monoclinic Sr2CaWO6, Y_Sr defect, substitution level 1/8 / DFT-HSE06 (remark: doubtful: the run may have ended in a false, metastable or unconverged electronic or spin state) / calculated largest spacing between adjacent energy levels near the Fermi level: 4.704 eV / calculated gap between the highest occupied and lowest unoccupied levels: 0.000 eV; vs measured: undoped Sr2CaWO6 (P21/c): optical gap = 3.6 eV (at room temperature, from the onset of optical absorption)
InAl3As4 (Pmm2), Hg substituting for Al (site 2 of 2), 1 in 12 / DFT (LDA) / calculated largest spacing between adjacent energy levels near the Fermi level: 0.785 eV / calculated gap between the highest occupied and lowest unoccupied levels: 0.000 eV
In6GaP7 (R3), Sb_P defect (site 3 of 3), substitution level 1/14 / WC / calculated largest spacing between adjacent energy levels near the Fermi level: 0.445 eV / calculated gap between the highest occupied and lowest unoccupied levels: 0.445 eV
ordered AlP0.8Sb0.2 (R3m), As_P defect (site 1 of 4), substitution level 1/12 / evGW@r2SCAN / calculated largest spacing between adjacent energy levels near the Fermi level: 0.782 eV / calculated gap between the highest occupied and lowest unoccupied levels: 0.782 eV
K3InP2 (C2/c), S_P defect, substitution level 1/8 / DFT-HSE06 / calculated largest spacing between adjacent energy levels near the Fermi level: 1.239 eV / calculated gap between the highest occupied and lowest unoccupied levels: 0.000 eV
Ba2FeNbO6 (barium iron niobate) (Fm-3m), Ta_Nb defect, substitution level 1/4 / DFT-HSE06 (remark: not the ground state) / calculated largest spacing between adjacent energy levels near the Fermi level: 2.682 eV / calculated gap between the highest occupied and lowest unoccupied levels: 2.682 eV / total magnetization of the cell: 20 Bohr magnetons / largest on-site spin moment: 4.235 Bohr magnetons
MnSb4Se7 (C2/m) / DFT-r2SCAN (remark: not the ground state) / calculated largest spacing between adjacent energy levels near the Fermi level: 0.397 eV / calculated gap between the highest occupied and lowest unoccupied levels: 0.397 eV
In5GaP2Sb4 (Pmm2), V_In⁰ defect (site 5 of 5), 24-atom supercell / DFT-HSE06 / calculated largest spacing between adjacent energy levels near the Fermi level: 0.325 eV / calculated gap between the highest occupied and lowest unoccupied levels: 0.000 eV
Rb2OsF2Cl4 (C2/m), neutral Cl vacancy, 36-atom cell / DFT-HSE06 (remark: doubtful: the run may have ended in a false, metastable or unconverged electronic or spin state) / calculated largest spacing between adjacent energy levels near the Fermi level: 1.449 eV / calculated gap between the highest occupied and lowest unoccupied levels: 1.449 eV / total magnetization of the cell: 7 Bohr magnetons / largest on-site spin moment: 1.180 Bohr magnetons
CdZn3S3Te (Cm), N substituting for S (site 3 of 3), 1 in 12 / DFT-HSE06 / calculated largest spacing between adjacent energy levels near the Fermi level: 0.785 eV / calculated gap between the highest occupied and lowest unoccupied levels: 0.000 eV
CsAgTeS3 (P2_1/c), Se_S defect (site 3 of 3), substitution level 1/12 / M11 / calculated largest spacing between adjacent energy levels near the Fermi level: 7.499 eV / calculated gap between the highest occupied and lowest unoccupied levels: 7.499 eV; vs measured: undoped CsAgTeS3 (β-KAgTeS3 type): band gap = 2.4 eV
cubic perovskite strontium metasilicate / CAM-B3LYP / calculated largest spacing between adjacent energy levels near the Fermi level: 8.105 eV / calculated gap between the highest occupied and lowest unoccupied levels: 8.105 eV